manganosite (manganese monoxide) / DFT (PBEsol) / volume per atom 10.4 A^3/atom; vs experimental value: volume = 10.98 Å³/atom (diffraction)
cubic Mn1 O4 V2 (Fd-3m) / r²SCAN0 / computed energy band gap 3.86 eV
tetragonal lead tetroxide (Pb3O4) (P42/mbc), at the r2SCAN geometry / CAM-B3LYP / computed Eg^dir 4.82 eV
monoclinic calcium tetraborate (CaB4O7) (P21/c) / revPBE / lattice constant a 8.056 angstrom / b lattice parameter 9.997 angstrom / lattice parameter c 14.711 angstrom / lattice angle β 120.28 degrees
A15 Mo3Ga / r2SCAN meta-GGA / lattice constant a 4.947 angstrom; vs experimental value: a = 4.944 Å (A15)
Ba2YInTe5 (Cmc21) / HSE06+D3 / volume per atom 34.2 A^3/atom; vs experimental value: volume = 35.49 Å³/atom (153 K, diffraction)
fangite (Tl3AsS4) / HSE06+D3 / computed energy band gap 2.10 eV; vs experimental value: band gap = 1.8 eV
tetragonal zircon bismuth orthovanadate (I41/amd) / rev-vdW-DF2 / enthalpy of formation -2.10 eV atom⁻¹
rock-salt potassium fluoride / r2SCAN meta-GGA (remark: of the electrons alone, at long wavelengths) / RI 1.39 / linear birefringence 0.000; vs experimental value: refractive index = 1.357 (single crystal, long-wavelength electronic limit n_inf, extrapolated)
hexagonal beryllium (Be) (P63/mmc) / RPBE (remark: without LO-TO splitting) / top zone-centre optical mode 678 1/cm
orthorhombic thallium tetrathiophosphate (Tl3PS4) (Pnma) / MS2 / enthalpy of formation -0.42 eV atom⁻¹
MnWO4 (P2/c) / revTPSS / volume per atom 11.4 A^3/atom; vs experimental value: volume = 11.58 Å³/atom (diffraction)
CdCl2 (R-3m) / r²SCAN+D3 / maximum phonon frequency at Γ with the non-analytical term correction 237 1/cm
oldhamite (calcium sulphide) / HSE06 hybrid DFT / computed Eg^dir 4.33 eV; vs experimental value: smallest direct gap = 5.3 eV
caesium silver bismuth chloride double perovskite (Fm-3m) / optB88-vdW / enthalpy of formation -1.59 eV atom⁻¹
wolframite-type magnesium tungsten oxide (P2/c), at the r2SCAN geometry / mBJ / computed Eg^dir 4.63 eV; vs experimental value: band gap = 4.06 eV (wolframite, monoclinic)